DFT results

According to PBE+D3(BJ), SbGaSeTe2 (R3m, no. 160) has a unit-cell edge length a of 4.052 Å, a lattice parameter c of 28.50 Å, a crystal density of 6.460 g/cm³ and an avg. NN distance rNN of 2.845 Å.

At the rev-vdW-DF2 level, MnBr2 (manganese dibromide) (C2/m, no. 12) shows a maximum atom-resolved spin moment of 4.369 μ_B. Experimentally, MnBr2 (trigonal, P-3m1) has an ordered moment of 5 μB (for Mn, 1.35 K).

According to DFT (LDA), Al2GaInN4 (Pm, no. 6) (uniaxial strain ε = +1.5% along [100]) has a computed band gap of 1.60 eV.

At the MACE-MPA-0 (machine-learned potential) level, GaBPAs (R3m, no. 160) (remark: without LO-TO splitting) shows a highest-frequency Γ mode without LO–TO splitting of 456 1/cm.

According to PET-OMat-S (machine-learned potential), Fe4NiMgO8 (R3m, no. 160) has a mean atomic volume of 11.0 Å^3/atom.

According to DFT (LDA), ordered Mg0.5Cd0.5S (R-3m, no. 166) (biaxially strained by -0.75% in the (0001) plane) has a mean atomic volume of 18.2 Å^3/atom.

According to DFT-PBEsol, ordered Sn0.25Si0.75O2 (C2/m, no. 12) (biaxially strained by +2% in the (010) plane) has a longest O–neighbour distance in the first coordination sphere of 2.003 Å and a perpendicular strain ε⊥ along the (010) normal of -1.085 %.

According to DFT (LDA), MgCdNi4O8 (F-43m) has a crystal density of 5.939 g/cm³, an avg. NN distance rNN of 1.937 Å, a unit-cell edge length a of 8.236 Å and a Mg-site bond length averaged over the 4 nearest neighbours of 1.984 Å.

According to DFT-r2SCAN, HfSiO4 (hafnium orthosilicate) (C2, no. 5) has a computed minimum direct band gap of 5.104 eV.

At the Stillinger-Weber (force field) level, Cd5Se2Te3 (Cm) shows a mean atomic volume of 31.3 Å^3/atom.

According to PBE+D3(BJ), In2TeSe (Cm) (-0.8% uniaxial strain along [100]) has a total energy per atom referenced to zero strain of 0.306 meV per atom and a uniaxial normal stress (compression negative) of -0.374 GPa.

At the PET-OMat-S (machine-learned potential) level, Ga6ZnSiN8 (Pm, no. 6) (at 12 GPa) shows a mean atomic volume of 10.8 Å^3/atom.

At the PBE+D3(BJ) level, cadmoselite (cadmium selenide) shows a hole effective mass (harmonic mean over directions) of 0.199 m_e. Experiment gives CdSe (P63mc) a hole mass of 0.6 m_e (density-of-states).

At the DFT-PBEsol level, rutile GeO2 (P42/mnm) shows a static dielectric constant ε0 of 13.9. As measured, it has a static permittivity of 14.5 (single crystal, in the basal plane, infrared reflectance).

According to DFT-PBEsol, SnHfPb2O6 (Pmm2, no. 25) has an effective mass of electrons of 0.33 m_e.

At the DFT-PBEsol level, AlGaO3 (P21, no. 4) (uniaxial strain ε = +0.75% along [100]) shows a unit-cell edge length a of 5.657 Å, a b-axis lattice constant of 5.004 Å, a lattice parameter c of 5.674 Å, a crystal density of 3.447 g/cm³, an avg. NN distance rNN of 1.747 Å and a distance from oxygen to the closest atom in its first coordination shell of 1.699 Å.

According to HSE06@PBE, an ultrathin sheet of ordered In0.5Ga0.5S (lattice fixed to that of InGaSe2) has a computed band gap of 2.01 eV.

According to SCAN, HgSnSTe (Pmm2, no. 25) has a density of states within about 0.2 eV of the Fermi energy of 0.168 states/eV per atom and a ⟨vF⟩ of 5.884 10⁵ m/s.

At the DFT-PBEsol level, SnSiGe2O8 (Imm2) shows a computed band gap of 1.75 eV.

At the rev-vdW-DF2 level, GeSe (P63/mmc) shows a transverse sound velocity vt of the polycrystalline aggregate of 2.377 km/s and an elastic-constant Debye temperature TD of 277.1 K.

According to DFT-r2SCAN, ordered Sn2.25Si0.75O4 (C222, no. 21) (biaxially strained by -3% in the (001) plane) has a unit-cell edge length a of 11.40 Å, a b-axis lattice constant of 11.62 Å, a lattice parameter c of 5.799 Å, a crystal density of 6.091 g/cm³, an avg. NN distance rNN of 1.902 Å and a distance from silicon to the closest atom in its first coordination shell of 1.732 Å.

At the PET-OMat-S (machine-learned potential) level, NbVO4 (Cmmm, no. 65) (biaxially strained by +1% in the (001) plane) shows a mean atomic volume of 11.8 Å^3/atom.

At the HSE06@PBE level, AuInS3 (C2/c, no. 15) shows a computed band gap of 1.30 eV.

According to MACE-MPA-0 (machine-learned potential), Cu2SrP2O6 (I4/mcm, no. 140) has a lowest ω_opt(Γ) (< 0 if imaginary) of -636.0 1/cm.